Simulation summary

C4H10N2S4 [P21/c, #14], +3% [010]/[001] shear strain by rVV10 → electron band mass 1.41 m₀
La2CuAu3Pb4 [P-4m2, #115] by PET-MAD-S 1.6 (machine-learned potential) → average volume per atom 26 A^3/atom
Cr3Au5 [Cmmm], at 2 GPa by PBEsol+DMFT (remark: not the ground state) → maximum long-time d-shell magnetic moment in the paramagnetic phase 4.406 μ_B, largest unscreened (instantaneous) d-shell local moment 4.479 μ_B
C6H22Br4N2Sn [P-1, #2], P = 4 GPa by LDA → directional harmonic mean hole mass ⟨1/m_h*⟩⁻¹ 2.038 m₀
YLuTi2O7 [C2, #5] by r2SCAN → E_form -3.6 eV/atom
CsICl6 [R-3, #148], (0001) plane strained biaxially by -3% by PBEsol+D3(BJ) → strain energy E_s 7.890 meV/atom, mean in-plane stress σ_∥ (positive = tensile) -1.721 GPa
Ni2AuZn [I4/mmm, #139] by r2SCAN (remark: doubtful: the average over energy may be far from the value at the Fermi level itself, and can even change the other way) → near-Fermi-level density of states (DOS, window half-width ≈ 0.2 eV) 0.831 states/eV per atom
MgZnO2 [C2/m, #12] by SevenNet-0 (machine-learned potential) → average volume per atom 10 A^3/atom
TaNb3Mo3Al [R3, #146] by OFR2 → computed VBM–CBM gap 0.0 eV
Cd3Y2O6 [R3m] by PBEsol → directional harmonic mean hole mass ⟨1/m_h*⟩⁻¹ 0.713 m₀
Hf7TiC2N2 [Pmm2, #25] by HSE12s → computed VBM–CBM gap 0.0 eV
AsAl3N3Sb [Cm, #8] by optB88-vdW (remark: doubtful: it includes the strain energy of another functional's geometry) → E_form -0.9 eV/atom
RbLiZnS2 [I-4m2, #119] by PBEsol → single-crystal elastic constant C33 51.87 GPa, single-crystal elastic constant C44 15.36 GPa, VRH Poisson's ratio 0.238, longitudinal wave velocity of the polycrystalline aggregate 4.189 km s⁻¹, isotropic aggregate V_S 2.455 km s⁻¹, Debye temperature from elastic constants 294.0 K
krypton [Fm-3m, #225], (111) plane strained biaxially by +3% by PBEsol+D3(BJ)+SOC → directional harmonic mean hole mass ⟨1/m_h*⟩⁻¹ 2.755 m₀
InB3NP3 [Pm, #6] by PBEsol (remark: doubtful: the result may have an error that comes from the set-up or the analysis) → reflectance at 589 nm 36.19 %, refractive index at 589 nm 2.928, k at 589 nm 1.710
CaLaCo2Si4 [Amm2] by N12 → computed VBM–CBM gap 0.0 eV
CdZn2SSe2 [Imm2, #44] by r2SCAN → cell parameter a 4.049 Å, b-axis lattice constant 12.10 Å, c-axis lattice parameter 5.768 Å, ρ_calc 5.090 g/cm³, mean NN distance 2.410 Å
Ir8Ni3 [C2/m], at 5 GPa by r2SCAN → near-Fermi-level density of states (DOS, window half-width ≈ 0.4 eV) 1.126 states/eV per atom
InAl5SbAs5 [Pmm2] by mTASK → computed VBM–CBM gap 1.6 eV
L12 TiPd3 by HSE06 → average volume per atom 15 A^3/atom; vs measured: volume = 13.94 Å³/atom (diffraction)
AgI3 [R-3m, #166] by PBEsol → computed VBM–CBM gap 0.0 eV
TiZr5N5 [C2/m] by PET-OMAD-S (machine-learned potential) → bulk modulus 207 GPa
xenon difluoride [I4/mmm, #139] by r2SCAN+D3(BJ) → average volume per atom 21 A^3/atom
In3B2As5 [Imm2, #44], (100) plane strained biaxially by +3% by GAM → strain energy E_s 17.65 meV/atom, mean in-plane stress σ_∥ (positive = tensile) 3.947 GPa